Computed values

Co substituting for Ni in UNi4Zn (F-43m) (1 in 16) was studied in DFT (PBEsol), where its substitution energy equals 0.17 eV. Within DFT (PBEsol), the (1 0 0) facet of orthorhombic PPd2Sn (Pnma) (t_film = 13.8 Å) is found to have a surface energy of 1.06 J/m2. Within DFT (PBEsol), N substituting for C (next to 3 Ta and 3 W) in TaWMo2C4 (P3m1) (1 in 16) is found to have a density of states within about 0.4 eV of the Fermi level of 0.306 states/eV per atom. Within PET-MAD-S 1.6 (machine-learned potential), the (11-20) facet of hexagonal N4NbTiZr2 (P-6m2) (t_film = 7.6 Å) is found to have a surface energy of 2.66 J/m2. Within r2SCAN+rVV10, tetragonal CoHf2Ir2NiZr2 (P-4m2) is found to have a density of states within about 0.4 eV of the Fermi level of 0.678 states/eV per atom, a spin polarisation near the Fermi level of 7.53 % and a largest spin moment on one atom of 1.736 μB. Y2ScAlN4 (I-4) was studied in rSCAN, where its theoretical widest gap near the Fermi level equals 2.567 eV and its theoretical gap between filled and empty levels equals 2.567 eV. Within DFT (r2SCAN), orthorhombic Ge3PbSi2 (C2221) (remark: doubtful: the gap is so narrow that the bands may be inverted) is found to have a hole mass (harmonic mean over directions) of 0.065 m_e. The (001) surface of α-GaBr2 (Pnna) (15.0 Å film) was studied in HSEsol, where its theoretical band gap equals 4.07 eV. Within HISS, the Cu_Pd defect (site 3 of 4) in tetragonal In2NiPd9 (P4/mmm) (1 out of 18) (remark: doubtful) is found to have a spin polarisation near the Fermi level of -28.89 %, a net spin moment of the cell of 4.055 μB and a largest spin moment on one atom of 1.028 μB. Within GAM, tetragonal CdF6Sn (P4/mmm) is found to have a volume of 20.2 Å³/atom. Experiment gives CdF6Sn (R-3) a volume of 15.06 Å³/atom (diffraction). S substituting for Se (next to 1 Bi and 5 Sb) in Bi2Sb4Se3Te6 (P1) (1 in 6) was studied in rSCAN (remark: doubtful: it includes the strain energy of another functional's geometry), where its substitution energy equals 0.09 eV. Within TM, tetragonal AuCo2Zr3 (P4/mmm) is found to have a spin polarisation near the Fermi level of 28.76 % and a largest spin moment on one atom of 1.244 μB. The (1 0 0) facet of tetragonal AgAs2PdSr (P4/nmm) (t_film = 8.8 Å) was studied in r2SCAN+D3(BJ)-ATM, where its surface energy equals 0.99 J/m2. Within EAM (force field), Co4Pt2Cu (R-3m) is found to have an elastic constant C44 of 50.38 GPa, a Poisson's ratio (Hill average) of 0.355, a longitudinal speed of sound in a polycrystal of 4.282 km/s, a transverse speed of sound in a polycrystal of 2.028 km/s and an elastic Debye temperature of 294.1 K. The (1 0 0) facet of orthorhombic AuNbRu (Cmcm) (t_film = 6.1 Å) was studied in DFT (PBEsol), where its density of states within about 0.2 eV of the Fermi level equals 0.917 states/eV per atom. Within OFR2, rhombohedral AuGa2La (R-3m) is found to have a density of states within about 0.4 eV of the Fermi level of 0.459 states/eV per atom. The (0 0 1) facet of tetragonal Cu4Ni4Pd (I4/mmm) (t_film = 7.1 Å) was studied in DFT (PBEsol) (remark: doubtful), where its spin polarisation near the Fermi level equals -61.59 %. The neutral Li_i defect in monoclinic In7N8Sc (C2/m) (relative to the pure elements, supercell of 32 atoms) was studied in DFT (PBEsol), where its formation energy equals 2.18 eV. The (0 0 1) facet of orthorhombic PbTe2 (Pnnm) (t_film = 11.8 Å) was studied in DFT (r2SCAN), where its electron affinity equals 4.19 eV. Within r2SCAN+rVV10, the (10-10) facet of rhombohedral AlCoF6 (R-3) (t_film = 7.2 Å) is found to have a net magnetic moment of 0.50 μB/atom. Within DFT (PBEsol), the neutral V_Al defect (site 2 of 3) in tetragonal Al8NiZr2 (P4/mmm) (cell size N_atoms = 33) is found to have a density of states within about 0.4 eV of the Fermi level of 0.354 states/eV per atom. Within LAK, rhombohedral AlBN2 (R3m) is found to have a theoretical smallest direct gap of 5.042 eV. tetragonal BiDyO8V2 (I-4m2) was studied in PBEsol+U (remark: doubtful: it includes the strain energy of another functional's geometry), where its energy of mixing from DyVO4 and BiVO4 in the I41/amd structure equals 4.155 meV/atom. Within DFT (LDA), a neutral Y vacancy in Mg3Y3PtGa2 (P31m) (27-atom cell) is found to have a density of states within about 0.4 eV of the Fermi level of 0.778 states/eV per atom. Within hybrid DFT (HSE06), the (0 0 1) facet of monoclinic C2Mo2NbW (P21) (t_film = 6.1 Å) is found to have a density of states within about 0.2 eV of the Fermi level of 0.516 states/eV per atom. Within optPBE-vdW, the neutral V_F defect (site 6 of 6) in triclinic F6HSnTl (P1) (cell size N_atoms = 36) is found to have a net spin moment of the cell of 1.002 μB and a largest spin moment on one atom of 0.386 μB. Within r2SCAN+D3(BJ), the S_Te defect (site 5 of 7) in monoclinic HfSeTe7Zr3 (Pm) (1 out of 14) is found to have a density of states within about 0.4 eV of the Fermi level of 0.196 states/eV per atom. Within DFT (PBEsol), hexagonal GeHfPt (P-62m) is found to have a density of states within about 0.2 eV of the Fermi level of 0.375 states/eV per atom. The (100) surface of HfRuPtSi2 (I-4m2) (7.9 Å film) was studied in hybrid DFT (HSE06) (remark: doubtful: it includes the strain energy of another functional's geometry), where its surface energy equals 2.34 J/m2. The (100) surface of AgInSe2 (Pna21) (14.6 Å film) was studied in rev-vdW-DF2, where its ionization energy equals 5.71 eV. Within DFT (r2SCAN), Zr3PtCu2Al3 (P-62m) is found to have a volume of 16.9 Å³/atom. Within PBE0-1/3, the Sr_Ca defect in rhombohedral CaCl3Li (R3c) (1 out of 6) is found to have a theoretical widest gap near the Fermi level of 8.531 eV and a theoretical gap between filled and empty levels of 8.531 eV.